Calculations on Cu3Mg2GaO8 (P4332) with r²SCAN yield a G of 71 GPa and a Young's modulus E of 188 GPa.
Calculations on Ti₂NbGa (Fm-3m) with r²SCAN yield a V/N of 16.3 Å³/atom.
Calculations on LiVN₂ (Pmc2₁) (no spin) with r²SCAN yield a heat of formation of -0.98 eV/atom.
Measurements on CoO (Fm-3m) find a volume of 9.68 Å³/atom (diffraction). With r2SCAN+U, we obtain for wurtzite CoO (P63mc) a V/N of 11.9 Å³/atom.
With r²SCAN, we obtain for SiO (P222₁) a magnetization M of 0.00 μB per atom.
With r²SCAN, we obtain for Mn₂NF (Cmmm) a heat of formation of -1.34 eV/atom.
Calculations on the (015) surface plane of W₂MnB₄ (Immm) with PBEsol yield a specific surface energy of 2.16 J/m2.
Calculations on CsFeO2 (P6322) with r2SCAN+U yield a mass density of 4.78 g/cm³ and an E_hull (compound itself excluded from the hull) of 95 meV atom⁻¹.